Simulation summary

TiPdGe [P63/mmc]; PBEsol; V/N: 15 Å^3/atom [experimental value: TiPdGe (P-62m): volume = 15.52 Å³/atom (293 K, diffraction)]